cubic ordered Mg0.75Zn0.25O (No. 221) (20 GPa) was studied in DFT (PBEsol), where its unit-cell parameter a equals 4.093 Å, its ρ equals 4.897 g/cc, its average nearest-neighbor distance equals 2.047 Å, its shortest bond length from O to its first coordination sphere equals 2.047 Å, its longest O bond length in the first coordination shell equals 2.047 Å and its change in cell volume equals -9.248 %.
Within DFT (r2SCAN), alpha-NiS (P63/mmc) is found to have a cell volume per atom of 13.2 A^3/atom. Measurements on it find a volume of 13.71 Å³/atom (300 K, diffraction).
rhombohedral Cr3VSi4 (No. 146) was studied in DFT (PBE), where its near-Fermi-level density of states (DOS, window half-width ≈ 0.2 eV) equals 0.935 states/eV per atom.
Within DFT (LDA), rhombohedral ordered In0.5Ga0.5Se (No. 160) is found to have a bulk modulus B of 31 GPa.
monoclinic ZrSn2S6 (No. 12) ((001) in-plane biaxial strain of -2.25%, no out-of-plane cell relaxation) was studied in DFT (LDA), where its harmonic average of the effective mass of holes over crystal directions equals 0.634 m0.
Within DFT (PBE), rock-salt MgS (No. 225) (5 GPa) is found to have a cell volume per atom of 16.8 A^3/atom. Measurements on MgS (Fm-3m) at ambient pressure find a volume of 17.61 Å³/atom (diffraction).
Within DFT (PBEsol), monoclinic ordered Si0.5Ge0.5 (No. 9) (biaxially strained by -3% in the (010) plane) is found to have an average in-plane stress (σxx + σyy)/2 (tensile > 0) of -5.533 GPa.
Within DFT (PBEsol), monoclinic Na2CdSnSe4 (No. 12) (biaxially strained by -1.5% in the (010) plane) is found to have a longest Se bond length in the first coordination shell of 3.025 Å and a perpendicular strain ε⊥ along the (010) normal of 0.932 %.
rock-salt RbCl was studied in DFT (PBE) (remark: without LO-TO splitting), where its highest Γ-point phonon frequency equals 103 cm-1. Measurements on RbCl (Fm-3m) find a highest zone-centre phonon of 118 cm⁻¹ (film, far-infrared transmission).
Within DFT (PBE), orthorhombic CaZn6O7 (No. 44) is found to have a cell volume per atom of 13.0 A^3/atom.
monoclinic InGa3AlNAs4 (No. 8) was studied in DFT (r2SCAN), where its ⟨dNN⟩ (N site, 4-fold coordination) equals 2.074 Å.
lithium niobate-type TiFeO3 (uniaxial strain ∥ [0001]: +2.4%) was studied in DFT (PBE), where its highest spin moment of any atom equals 3.289 μ_B, its total energy per atom referenced to zero strain equals 3.046 meV atom⁻¹ and its stress along the uniaxial loading direction (positive for tension) equals 3.756 GPa. Experimentally, unstrained TiFeO3 (R-3) has an ordered moment of 4 μB (for Fe, approximate, neutron diffraction).
FeCoB2 (P21/m) (+3% uniaxial strain along [100]) was studied in DFT (PBE), where its unit-cell parameter a equals 4.079 Å, its b lattice parameter equals 2.982 Å, its c equals 5.217 Å, its ρ equals 7.139 g/cc, its average nearest-neighbor distance equals 1.962 Å and its shortest bond length from B to its first coordination sphere equals 1.804 Å.
Within DFT (r2SCAN), tetragonal BaSrZr2O6 (No. 121) is found to have a cell volume per atom of 14.4 A^3/atom.
cubic RbAgF3 (No. 221) was studied in DFT (LDA), where its VRH Poisson's ratio equals 0.377, its longitudinal sound velocity vl (polycrystalline) equals 4.543 km s⁻¹, its transverse wave speed cT in a polycrystalline solid equals 2.019 km s⁻¹ and its Debye temperature from elastic constants equals 272.5 K.
rhombohedral CdCrSe2 (No. 160) was studied in DFT (PBEsol), where its ΔHf equals -0.25 eV atom⁻¹.
Within GW (G₀W₀@PBE), wurtzite LiI is found to have a calculated band gap Eg of 6.39 eV. When LiI (P63mc) is measured, the optical gap is 6.12 eV (film, exciton spectrum).
Ge2Sb2S5 (Cm) was studied in DFT (r2SCAN), where its ρ equals 4.077 g/cc, its average nearest-neighbor distance equals 2.453 Å, its unit-cell parameter a equals 12.65 Å, its b lattice parameter equals 5.481 Å, its c equals 8.943 Å and its β (conventional cell) equals 133.8 °.
Within DFT (LDA), monoclinic Y6ScGaN8 (No. 12) is found to have a ΔHf of -1.90 eV atom⁻¹.
LiSi2 (I4/mcm) was studied in PET-OMat-S (machine-learned potential), where its cell volume per atom equals 14.3 A^3/atom.
Within DFT (PBEsol), a 2D sheet of ordered ReS1.5Se0.5 is found to have a ΔHf of -0.39 eV atom⁻¹.
Within DFT (PBEsol), monoclinic NbMoN2 (No. 8) (biaxially strained by -1% in the (001) plane) is found to have a longest Nb bond length in the first coordination shell of 2.231 Å and a perpendicular strain ε⊥ along the (001) normal of 0.704 %.
NbRe (Cmmm) was studied in PET-OMat-S (machine-learned potential), where its lowest zone-center optical phonon frequency (negative if imaginary) equals 144.9 cm-1.
Within DFT (PBE), tetragonal Lu2ScAlO6 (No. 123) is found to have a ΔHf of -2.96 eV atom⁻¹.